{"formula": "ScInTe3", "sg": "P21/m", "xc": "DFT (PBEsol)", "mean electron mass [m_e]": 0.50}
{"formula": "Na2LaBiTeS3", "sg": "Pm", "case": "+1% uniaxial strain along [001], other dimensions held", "xc": "r²SCAN0", "theoretical smallest direct gap [eV]": 3.519}
{"formula": "Sn₇C", "sg": "Pmm2, #25", "xc": "HSE06 hybrid DFT", "volume [Å³/atom]": 29.3}
{"formula": "SrSF", "sg": "C2/m, #12", "xc": "r2SCAN meta-GGA", "energy of formation [eV/atom]": -2.94}
{"formula": "tin(IV) oxide (SnO₂)", "sg": "P1, #1", "xc": "HSE06 hybrid DFT", "volume [Å³/atom]": 27.8, "expt.": "SnO2 (P42/mnm): volume 11.92 Å³/atom (diffraction)"}
{"formula": "AuNi₄Lu", "sg": "F-43m, #216", "xc": "r2SCAN meta-GGA", "volume [Å³/atom]": 13.4}
{"formula": "InBiO2", "sg": "P63/mmc", "xc": "BEEF-vdW", "density of states within about 0.2 eV of the Fermi level [states/eV per atom]": 0.148}
{"formula": "wurtzite cadmium(II) telluride", "sg": "P6₃mc, #186", "case": "(11-20) plane strained biaxially by +1%", "xc": "DFT (PBEsol)", "volume [Å³/atom]": 34.5, "expt.": "unstrained CdTe (F-43m): volume 34.01 Å³/atom (diffraction)"}